We ran AM05+SOC on Ta2MnRu3 (No. 123) and found that its net magnetic moment μ is 0.73 μB per atom. When L10 FePt ([110]–[001] shear strain: +3%) is calculated with DFT-PBEsol, the net magnetic moment μ is 1.60 μB per atom. In the lab, unstrained FePt (P4/mmm) shows a net moment of 1.7 μB/atom. When TiMnTe8 (No. 89) is calculated with r2SCAN+SOC, the net magnetic moment μ is 0.36 μB per atom. When Sr2UCu2S5 (No. 12) (uniaxial strain ∥ [001]: +1%) is calculated with DFT-HSE06, the net magnetic moment μ is 0.20 μB per atom. When A-type Gd2O3 (+0.5% isotropic strain within the (10-10) plane) is calculated with optB86b-vdW+U+SOC, the net magnetic moment μ is 2.78 μB per atom. We ran PBEsol+SOC on Fe7Al (No. 225) and found that its net magnetic moment μ is 2.09 μB per atom. When HfZrVSe6 (No. 146) is calculated with MGGAC, the net magnetic moment μ is 0.12 μB per atom. When SnReS4 (C2/m) (at 6 GPa) is calculated with r2SCAN-L, the net magnetic moment μ is 0.00 μB per atom. When cubic CaMn7O12 is calculated with WC (remark: not the ground state), the net magnetic moment μ is 1.33 μB per atom. When Li2FeGeSe4 (No. 31) is calculated with DFT-PBEsol, the net magnetic moment μ is 0.50 μB per atom. We ran DFT (LDA) on MnFePtNi (No. 99) (under 12 GPa pressure) (remark: not the ground state; doubtful: the cell's symmetry or starting geometry may have kept it from a lower structure) and found that its net magnetic moment μ is 1.17 μB per atom. When CsTmS2 (No. 166) is calculated with DFT-PBEsol, the net magnetic moment μ is 0.50 μB per atom. We ran HSE12 on CaLa2CoO6 (No. 148) and found that its net magnetic moment μ is 0.10 μB per atom. We ran DFT-r2SCAN on Mn2PdNiSb2 (No. 160) (-1% isotropic strain within the (0001) plane) and found that its net magnetic moment μ is 1.37 μB per atom. We ran DFT-HSE06 on MnFe3Co2Pt4 (No. 25) and found that its net magnetic moment μ is 1.99 μB per atom. We ran DFT-HSE06 on Ti2Co (I4/mmm) (+2.4% uniaxial strain along [110], other dimensions held) and found that its net magnetic moment μ is 0.16 μB per atom.